Calculated properties

Within DFT-PBEsol, an InAlSb<sub>2</sub>(11-20) slab (P3m1) (4.5 Å thick film) is found to have an ionization energy of 5.21 eV.
Within DFT-PBE, Vac<sub>In</sub><sup>×</sup> in Ni<sub>3</sub>InBi (P-6m2) (relative to the pure elements, supercell of 30 atoms) (remark: doubtful) is found to have a formation enthalpy of 2.54 eV.
Within DFT-r2SCAN, a TaPtAl<sub>2</sub>(0 1 0) slab (Pmc2<sub>1</sub>) (11.3 Å thick film) is found to have an E<sub>vac</sub> − E<sub>F</sub> of 4.08 eV.
SnSi<sub>5</sub>Ge<sub>3</sub>C<sub>3</sub> (Pm) was studied in LAK, where its DOS within ~0.4 eV of E<sub>F</sub> equals 0.061 states/eV per atom.
Within DFT-PBE, In<sub>3</sub>GaAs<sub>4</sub> (Cm) is found to have a cell parameter a of 7.451 Å, a b of 4.302 Å, a c of 14.29 Å, a mass per unit volume of 5.255 g/cc, an average nearest-neighbour interatomic distance of 2.607 Å and a mean Ga–neighbor distance (4 nearest neighbors) of 2.568 Å.
Within SevenNet-l3i5 (machine-learned potential), Bi<sub>Hg</sub> (site 1 of 3) in Cd<sub>3</sub>Hg<sub>3</sub>STe<sub>5</sub> (Cm) (1-in-9 replacement) is found to have an energy of substitution of 0.18 eV.
Na substituting for Mg in MgZnSnSe4 (I-4) (1 in 5) was studied in DFT-PBEsol, where its cell parameter a equals 5.838 Å, its c equals 10.98 Å, its mean distance between the dopant and its 4 nearest neighbours equals 2.779 Å and its change in cell volume per atom equals 1.069 %.
Within DFT-PBE, K<sub>Cs</sub><sup>×</sup> in elpasolite Cs<sub>2</sub>KScCl<sub>6</sub> (simulation box of 30 atoms) is found to have an avg. 1NN radial relaxation around the defect (+ outward, − inward) of -0.026 Å and a maximum atomic displacement in the host lattice of 0.043 Å.
A 2D form of Sb<sub>2</sub>Te<sub>3</sub> (R-3m) (2-layer stack) was studied in DFT (LDA), where its electron affinity χ equals 4.58 eV.
Within MS2, Na<sub>2</sub>ClBr (R-3m) is found to have a calculated energy gap of 4.86 eV.
Within DFT-PBEsol, a BeTa<sub>2</sub>(1 0 1) slab (I4/mcm) (7.5 Å thick film) is found to have an E<sub>vac</sub> − E<sub>F</sub> of 4.13 eV.
Within DFT-PBEsol, Sc<sub>5</sub>InN<sub>6</sub> (P-3m1) is found to have an arithmetic mean of the Voigt and Reuss shear moduli of 143.3 GPa, a Young's modulus E in the Hill approximation of 349.5 GPa, a C<sub>11</sub> of 419.6 GPa and a C<sub>12</sub> of 108.4 GPa.
Within DFT (LDA), a 2D form of Mo<sub>2</sub>SeS<sub>3</sub> (remark: doubtful) is found to have an ionization energy of 5.79 eV.
Within PBE+D3(BJ), the (100) surface of LaLuO3 (Pnma) (12.0 Å film) is found to have an ionization energy of 5.23 eV.
Ge<sub>P</sub> in K<sub>2</sub>Pb<sub>2</sub>PSb (P3m1) (1-in-4 replacement) was studied in PBEsol+D3(BJ) (remark: doubtful), where its total spin magnetic moment of the cell equals 0.111 μB and its largest atomic spin magnetic moment equals 0.066 μB.
Within DFT-PBEsol, a (11-20)-oriented RbLi4La surface (P6/mmm, #191) (7.8 Å film) is found to have a surface formation energy of 0.29 J/m2.
Within DFT-PBEsol, the (110) surface of rock-salt NaBr (Fm-3m) (4.2 Å film) is found to have an average nearest-neighbour interatomic distance of 2.791 Å, a z<sub>max</sub> − z<sub>min</sub> of the slab's atomic positions of 2.277 Å and a shortest interatomic distance d<sub>min</sub> of 2.791 Å.
WMo<sub>3</sub>TeS<sub>4</sub>Se<sub>3</sub> (Pm) was studied in r2SCAN+rVV10, where its V/N equals 20.1 Å^3/atom.
Within PET-OMat-S (machine-learned potential), Hf<sub>2</sub>ZrC<sub>3</sub> (C2/m) is found to have a V/N of 12.7 Å^3/atom.
Vac<sub>Si</sub><sup>×</sup> (next to 6 Ni and 3 Pd) in PdNiSi (P31m) (simulation box of 27 atoms) was studied in DFT-PBE, where its avg. 1NN radial relaxation around the defect (+ outward, − inward) equals -0.040 Å and its maximum atomic displacement in the host lattice equals 0.056 Å.
HfSnSiGeO8 (Cmm2) was studied in DFT-r2SCAN, where its polycrystalline longitudinal elastic wave velocity v<sub>l</sub> equals 7.749 km/s, its speed of sound (shear waves, polycrystal) equals 4.305 km/s and its Debye temperature from elastic constants equals 654.0 K.
Cd8Se3STe4 (P3m1) was studied in DFT-PBEsol, where its ΔH<sub>f</sub> equals -0.44 eV atom⁻¹.
Within DFT-PBEsol, the (111) surface of CaF2 (Fm-3m) (9.2 Å film) (remark: doubtful: it includes the strain energy of another functional's geometry) is found to have a surface formation energy of 0.36 J/m2. Experimentally, the (111) surface of CaF2 (Fm-3m) has a surface energy of 0.45 J/m² ((111) face, 298 K).
Within DFT-PBEsol, the (110) surface of zinc-blende GaN (F-43m) (4.8 Å film) (remark: doubtful: it includes the strain energy of another functional's geometry) is found to have a surface formation energy of 2.04 J/m2.
Within PET-MAD-S 1.6 (machine-learned potential), Bi<sub>Mg</sub> (next to 2 P and 2 Se) in Mg<sub>4</sub>P<sub>2</sub>Se (P4/mmm) (1-in-16 replacement) is found to have an energy of substitution of 1.07 eV.
Within Stillinger-Weber (force field), CdZn3S2Se2 (P3m1) (remark: without LO-TO splitting) is found to have a highest Γ-point phonon frequency of 449 1/cm.
Within DFT-PBE, a RhPd(1 1 0) slab (P4/mmm) (11.5 Å thick film) is found to have a calculated energy gap of 0.00 eV.
The (11-20) surface of 6R-CaSi2 (R-3m) (7.7 Å film) was studied in DFT-PBEsol, where its average nearest-neighbour interatomic distance equals 2.508 Å, its z<sub>max</sub> − z<sub>min</sub> of the slab's atomic positions equals 6.296 Å and its shortest interatomic distance d<sub>min</sub> equals 2.275 Å.
NbAs<sub>2</sub> (C2/m) was studied in PET-MAD-S 1.6 (machine-learned potential), where its V/N equals 18.4 Å^3/atom. Experimentally, NbAs2 (C2/m) has a volume of 18.01 Å³/atom (295 K, diffraction).
Within DFT-r2SCAN, a cubic InN(1 1 0) slab (3.5 Å thick film) is found to have an average nearest-neighbour interatomic distance of 2.051 Å, a z<sub>max</sub> − z<sub>min</sub> of the slab's atomic positions of 1.794 Å and a shortest interatomic distance d<sub>min</sub> of 2.051 Å.
Within WC, the (100) surface of InGa2PAs2 (Imm2) (8.1 Å film) is found to have an ionization energy of 5.13 eV.
IrCo<sub>2</sub> (C2/c) was studied in DFT-PBE, where its V/N equals 12.2 Å^3/atom.